Computed values

According to LDA, GeSi (space group P-3m1) (ε_[0001] = -1.5%, uniaxial) has a hole effective mass (harmonic mean over directions) of 0.195 m_0, an energy difference ΔE with respect to the unstrained lattice of 2.666 meV per atom and an axial stress under uniaxial loading (tensile positive) of -2.819 GPa. According to PBEsol, Co2Ge4NiPd (space group Pm) ((001)-plane biaxial strain: +0.75%) has an a-axis length of 5.438 Å, a lattice constant b of 3.385 Å, a cell parameter along the c axis of 5.938 Å, a density ρ of 8.713 g/cm^3, a mean nearest-neighbor separation of 2.346 Å and a d_min(Co–first shell) of 2.271 Å. According to PBE, CoFe2Pd (space group Cmcm) (remark: doubtful: it includes the strain energy of another functional's geometry) has an E_f of 0.05 eV atom⁻¹. At the PET-OMAD-S+D3(BJ) (machine-learned potential) level, HgS2Zn (space group P-3m1) shows a K_0 of 59 GPa. At the PBE level, pre-perovskite O3PbTi (ε_[001] = -2%, uniaxial) shows a theoretical E_g^dir of 2.551 eV. According to PW91, AgCoF6K2 (space group Fm-3m) has a magnetization M of 0.29 μ_B/atom. At the PBEsol level, HfO8V3 (space group P2/m) shows a density ρ of 6.137 g/cm^3, a mean nearest-neighbor separation of 1.917 Å, an a-axis length of 4.588 Å, a lattice constant b of 2.935 Å, a cell parameter along the c axis of 9.228 Å and a lattice parameter β (conventional cell) of 90.28 degrees. At the r2SCAN level, hexagonal CrSi2 (ε_[0001] = -2.4%, uniaxial) shows a hole effective mass (harmonic mean over directions) of 1.149 m_0, an energy difference ΔE with respect to the unstrained lattice of 9.122 meV per atom and an axial stress under uniaxial loading (tensile positive) of -10.74 GPa. Experimentally, unstrained CrSi2 (C40, P6222) has a hole mass of 3.2 m_e (density-of-states). At the PBE+D3(BJ) level, O2Si (space group C2) shows an electron band mass of 0.58 m_0. As measured, O2Si (amorphous) has an electron mass of 0.5 m_e (film, tunnelling effective mass, thermally grown thin oxide, Fowler-Nordheim tunnelling). At the WC level, MoNi (space group P4/mmm) shows a density of states within about 0.2 eV of the Fermi energy of 1.181 states/eV per atom, an avg. Fermi velocity v_F of 3.695 10⁵ m/s, a direction-averaged Drude plasma frequency of 6.706 eV, an ω_p (basal plane) of 7.145 eV, a ħω_p,c of 5.726 eV and an orientationally averaged ρλ figure of merit of 5.566 10⁻¹⁶ Ω m². At the PBEsol level, CsMn2P2 (space group I4/mmm) ((001)-plane biaxial strain: -1.6%) shows a volume of 20.0 Å³/atom. Measurements on unstrained CsMn2P2 (I4/mmm) find a volume of 23.87 Å³/atom (diffraction). According to PET-OMAD-S (machine-learned potential), AlGa3P4 (space group P-43m) ((001)-plane biaxial strain: -1.5%) has a volume of 19.9 Å³/atom. At the vdW-DF-cx level, BiLiSn (space group F-43m) shows a density of states within about 0.2 eV of the Fermi energy of 0.330 states/eV per atom and an avg. Fermi velocity v_F of 5.762 10⁵ m/s. At the RPBE level, C3Si5 (space group Pmm2) shows a theoretical band-gap energy of 0.00 eV. At the PET-OMat-S (machine-learned potential) level, Al4B7GaN12 (space group P3m1) shows an E_f of -0.91 eV atom⁻¹. According to PW91, a sheet of GeBi2Te4 (-0.8% uniaxial strain in its plane, at right angles to a shortest lattice vector) (remark: doubtful: the k-points may have missed a band edge, or a crossing of bands) has a theoretical band-gap energy of 1.06 eV.